DFT results

| Formula | Space group | Case | Method | Remark | Result | observed |
|---|---|---|---|---|---|---|
| BiSb₃Se₃Te₃ | R3m, rhombohedral | uniaxial [100] strain of +0.8% | PET-MAD-S 1.6+D3(BJ) (machine-learned potential) | - | volume 30.4 Å³ per atom | - |
| Co₃Pd | C2/m, monoclinic | +0.75% (001) biaxial strain | PBEsol | - | net magnetization 1.36 μ_B/atom | - |
| MnNiP₂S₆ | C2, monoclinic | - | rev-vdW-DF2 | - | formation energy -0.41 eV atom⁻¹ | - |
| VSiO₄ | I4₁md, tetragonal | - | PBEsol | - | second-order elastic constant C44 162.3 GPa; ν_VRH 0.272; polycrystalline P-wave velocity 10.19 km s⁻¹; shear sound speed (polycrystalline) 5.705 km s⁻¹; Debye temperature from elastic wave velocities 918.1 K | - |
| hexagonal barium titanium sulfide | P6₃/mmc, hexagonal | - | HSE03 | doubtful: the step to a band edge, which was taken from another method's bands, may not hold here | theoretical bandgap 0.00 eV | band gap = 0.27 eV (lowest infrared absorption edge) |
| HgF (mercurous fluoride) | I4/mmm, tetragonal | - | r²SCAN+D3(BJ) | - | mass per unit volume 10.11 g cm⁻³; mean nearest-neighbour (NN) spacing 2.177 angstrom; unit cell dimension a 3.610 angstrom; lattice constant c 11.07 angstrom; d_avg (F site to first-shell neighbours) 2.177 angstrom | density = 8.73 g/cm³, a = 3.66, c = 10.9 Å (calomel type (D3_1)) |
| theta-Al2O3 | C2/m | +3% biaxial strain in the (001) plane, other dimensions held | PBEsol | - | strain energy E_s 22.19 meV/atom; direction-averaged in-plane stress σ_ip (positive for tension) 12.34 GPa | - |
| InGaAl4P6 | C222 | - | GW (G0W0@PBE) | - | theoretical bandgap 2.21 eV | - |
| Cs₃LuBr₆ | Fm3̄m, cubic | - | MS2 | - | average electron effective mass 0.41 m0 | - |
| La₃Ti₂ScO₉ | P4/mmm, tetragonal | - | PBEsol | doubtful | density of states N(E) averaged over approximately E_F ± 0.4 eV 0.423 states/eV per atom | - |
| CuGe4Se2Te3 | Cm | - | PBEsol | - | volume 22.7 Å³ per atom | - |
| Ga₂TeSe | - | freestanding sheet | PBEsol | doubtful | VBM depth below vacuum 5.43 eV | - |
| InGaAsSb | R3m, rhombohedral | +1.5% (0001) biaxial strain | LDA | - | volume 28.4 Å³ per atom | - |
| NbWSe₂Te₂ | P3m1, trigonal | -1.5% (0001) biaxial strain | optB88-vdW | - | volume 24.5 Å³ per atom | - |
| Cd₃S₂Se | P2/m, monoclinic | - | PBE+SOC | - | density of states N(E) averaged over approximately E_F ± 0.4 eV 0.084 states/eV per atom | - |
| BiAlO₃ | I4/mcm, tetragonal | - | HSE06@PBE | - | theoretical bandgap 2.72 eV | - |
| A-type lutetium oxide | P3̄m1, trigonal | +1.5% (0001) biaxial strain | HSE06@PBE | - | theoretical bandgap 5.76 eV | unstrained Lu2O3 (Ia-3): band gap = 5.5 eV (optical edge) |
| HfS₂ (hafnium disulfide) | P6₃mc, hexagonal | - | PBE+D3(BJ) | - | second-order elastic constant C33 41.68 GPa; second-order elastic constant C44 7.91 GPa | - |
| ZrTiO₄ (zirconium titanate) | I4₁/amd, tetragonal | +0.5% (100) biaxial strain | PBE | - | average electron effective mass 1.25 m0 | - |
| BaPbZrNbO₆ | P4/nmm, tetragonal | - | MACE-MPA-0 (machine-learned potential) | - | formation energy -2.72 eV atom⁻¹ | - |
| Al₂PAs | P4̄m2, tetragonal | at the lattice parameters of Ga₂PAs | MACE-MPA-0 (machine-learned potential) | without LO-TO splitting | highest Γ-point phonon frequency 378 cm^-1 | - |
| Sb₄GaVO₁₀ | Cm, monoclinic | -2.4% (001) biaxial strain | PBE | - | strain energy E_s 7.007 meV/atom; direction-averaged in-plane stress σ_ip (positive for tension) -2.899 GPa | - |
| L12 Fe₃Pt | - | 3 GPa | PBE | - | density of states N(E) averaged over approximately E_F ± 0.2 eV 1.038 states/eV per atom; average band velocity magnitude at E_F 3.013 10⁵ m/s; spin polarization near the Fermi level -63.64 %; maximum site-projected spin moment 2.736 Bohr magnetons | Fe3Pt (Cu3Au type, Pm-3m) at ambient pressure: ordered moment = 2.7 μB (for Fe, 4.2 K, atomically ordered) |
| CsCuO | Cmcm, orthorhombic | - | GW (G0W0@LDA) | - | theoretical bandgap 2.00 eV | - |